DFT results

With PBEsol, we obtain for Al4 As2 In1 Sb3 [Cm] (+1% [010] uniaxial strain) an energy relative to the unstrained cell of 0.666 meV/atom and a uniaxial stress, positive in tension of 0.778 GPa.
With optPBE-vdW, we obtain for B1 In2 N1 P2 [Cm] a formation energy of -0.08 eV per atom.
Calculations on Cl4 Cs2 Yb1 [I4/mmm] with LDA yield a lowest optical phonon at the zone centre (negative if imaginary) of 41.72 cm⁻¹.
With SevenNet-0 (machine-learned potential), we obtain for Ag2 Ga2 S1 Se3 [C2] a lowest optical phonon at the zone centre (negative if imaginary) of 32.25 cm⁻¹.
With rVV10, we obtain for Ga4 S2 Se1 Te1 [Cm] (+2% (100) biaxial strain) (remark: without LO-TO splitting) a highest zone-center phonon of 303 cm⁻¹.
Calculations on Mo1 Nb2 Ru9 [P-3m1] with PET-MAD-S 1.6 (machine-learned potential) (remark: without LO-TO splitting) yield a highest zone-center phonon of 226 cm⁻¹.
With GFN1-xTB (tight binding), we obtain for SnGeSi4 [P3m1] an elastic constant C44 of 29.51 GPa, a Poisson's ratio (Hill average) of 0.305, a Vickers hardness (empirical estimate) of 4.992 GPa, a longitudinal speed of sound in a polycrystal of 5.785 km/s, a transverse speed of sound in a polycrystal of 3.065 km/s and an elastic Debye temperature of 354.1 K.
Calculations on Na1 O4 Se1 [P-1] with HISS (remark: doubtful) yield a hole mass (harmonic mean over directions) of 6.536 m_e.
Calculations on barium sulfate [I41/amd] with PBEsol (remark: without LO-TO splitting) yield a highest zone-center phonon of 1069 cm⁻¹. In experiments on BaSO4 (Pnma), the highest zone-centre phonon is 1167 cm⁻¹ (Raman).
Calculations on HfAgSn [P63mc] with PBEsol yield a resistivity times mean free path, ρλ (along c) of 13.04 10⁻¹⁶ Ω m², a Poisson's ratio (Hill average) of 0.317, a longitudinal speed of sound in a polycrystal of 3.962 km/s, a transverse speed of sound in a polycrystal of 2.052 km/s and an elastic Debye temperature of 253.0 K.
With PET-MAD-S 1.6 (machine-learned potential), we obtain for Cd2 Pb4 Se5 Te1 [P-3m1] (+1.5% biaxial strain parallel to (0001), zero out-of-plane strain) an energy relative to the unstrained cell of 4.217 meV/atom and a mean in-plane stress, positive in tension of 1.553 GPa.
With HSE06+D3(BJ), we obtain for Ga2 Sb2 Se1 Te5 [Cm] a calculated band gap of 0.95 eV.
Calculations on Ag1 Al4 Ca1 Ge2 [R-3m] with PET-OMat-S (machine-learned potential) yield a lowest optical phonon at the zone centre (negative if imaginary) of 55.54 cm⁻¹.
With r2SCAN, we obtain for Au1 Ba2 Br1 O2 [R-3m] a lowest optical phonon at the zone centre (negative if imaginary) of 42.72 cm⁻¹, a mean electronic relative permittivity of 3.594, a long-wavelength refractive index (mean over directions) of 1.896 and a birefringence (extraordinary less ordinary index) of 0.014.
Calculations on Nb2 Ti6 V1 Zn3 [Cmmm] (-1.2% (001) biaxial strain) with r2SCAN yield a lowest optical phonon at the zone centre (negative if imaginary) of 31.18 cm⁻¹.
Calculations on Bi1 F8 Li5 [C2/m] with SevenNet-0 (machine-learned potential) yield a formation energy of -2.70 eV per atom.